vdW-DF predicts that a 2D form of MoSn2S6 (space group C2/m) (1 layer) has a formation enthalpy of -0.45 eV per atom.
r2SCAN meta-GGA predicts that K2PbPCl (space group Cmmm) has a formation enthalpy of -0.79 eV per atom.
SCAN predicts that YScIn2N4 (space group Pmm2) (remark: doubtful: it includes the strain energy of another functional's geometry) has a formation enthalpy of -0.96 eV per atom.
DFT-LDA predicts that a 2D form of Sn3ZnO4 (space group Pmm2) (1 layer) (remark: doubtful: it includes the strain energy of another functional's geometry) has a formation enthalpy of -1.35 eV per atom.
In the lab, Ta2O5 (β) shows a formation enthalpy of -489 kcal/mol (powder, 298.15 K, combustion bomb calorimetry). DFT (PBEsol) gives Ta2O5 (space group Cmmm) (remark: doubtful: it includes the strain energy of another functional's geometry) a formation enthalpy of -2.90 eV per atom.
PET-OMAD-S (machine-learned potential) gives sodium bismuth disulfide (space group Fdd2) a formation enthalpy of -0.76 eV per atom.
DFT (PBEsol) predicts that RuCo3Ni2 (space group Pmmm) has a formation enthalpy of 0.09 eV per atom.
In experiments on AgInSe2 (I-42d), the formation enthalpy is -241.8 kJ/mol. PBE+D3(BJ) predicts that AISe (space group P4/nmm) (remark: doubtful: it includes the strain energy of another functional's geometry) has a formation enthalpy of -0.29 eV per atom.
PET-OMat-S+D3(BJ) (machine-learned potential) predicts that a 2D form of WMoS2Se2 (space group Cm) (1 layer) has a formation enthalpy of -0.70 eV per atom.
r2SCAN meta-GGA gives Na2ZnHfO4 (space group C2/m) a formation enthalpy of -2.49 eV per atom.
DFT-LDA gives Cu3TaSeS3 (space group R3m) (remark: doubtful: it includes the strain energy of another functional's geometry) a formation enthalpy of -0.59 eV per atom.
As measured, YTaO4 (M' monoclinic, P2/c) has a formation enthalpy of -2067 kJ/mol (powder, 298 K, oxide melt solution calorimetry with literature oxide enthalpies). SCAN predicts that yttrium orthotantalate (space group I-4m2) (remark: doubtful: it includes the strain energy of another functional's geometry) has a formation enthalpy of -3.49 eV per atom.
revPBE+D3(BJ) predicts that CsGaS2-mC16 (space group C2/c) (remark: doubtful: it includes the strain energy of another functional's geometry) has a formation enthalpy of -1.17 eV per atom.
PBE+rVV10L gives In4ScAlAs6 (space group P3m1) (remark: doubtful: it includes the strain energy of another functional's geometry) a formation enthalpy of -0.31 eV per atom.
PET-OMat-S (machine-learned potential) gives MgCd2Zn3Se6 (space group P31m) a formation enthalpy of -0.75 eV per atom.
Measurements on GaAsO4 (P3121) find a formation enthalpy of -240.6 kcal/mol (298 K). MACE-MPA-0 (machine-learned potential) predicts that alpha-quartz-type gallium(III) arsenate (space group P3_121) has a formation enthalpy of -1.65 eV per atom.